| Compound | Symmetry | System | Functional | Remark | Result | experiment |
|---|---|---|---|---|---|---|
| Gd-Pr-Ni compound GdPr₂Ni₉ | R-3m | - | PBE+U | - | ΔEf -0.3 eV/atom | - |
| O8 Pb1 Si2 W1 | Pm | - | DFT-r2SCAN | doubtful: it includes the strain energy of another functional's geometry | ΔEf -2.2 eV/atom | - |
| spinel zinc indate | - | +1% uniaxial strain parallel to [111] | DFT-PBE | - | E_strain 0.667 meV atom⁻¹; tension-positive uniaxial stress 1.760 GPa | - |
| Bi1 Cu2 O4 Sb1 | P2₁/m | - | SevenNet-0+D3(BJ) (machine-learned potential) | without LO-TO splitting | maximum zone-center phonon frequency (no LO-TO splitting) 553 cm^-1 | - |
| CaPbZr2O6 | Pmm2 | - | HSE06@PBE | - | computed energy gap 4.7 eV | - |
| yttrium iridium gallium antimonide (Y₃Ir₂Ga₂Sb₂) | C2/m | +1% uniaxial strain parallel to [001] | DFT-PBEsol | - | cell length a 10.61 angstrom; b-axis length 4.460 angstrom; lattice parameter c 8.999 angstrom; ρ 9.329 g/cc; avg. NN distance rNN 2.686 angstrom; shortest Ga–neighbor distance in the first coordination shell 2.517 angstrom | - |
| scandium gallium nitride (ScGaN₂) | R-3m | - | r2SCAN+rVV10 | - | computed lowest direct bandgap 3.366 eV | - |
| Al2 O5 Si1 | C2/c | - | DFT-r2SCAN | - | volume per atom 8 Å³ per atom | Al2 O5 Si1 (P-1): volume = 9.19 Å³/atom (diffraction) |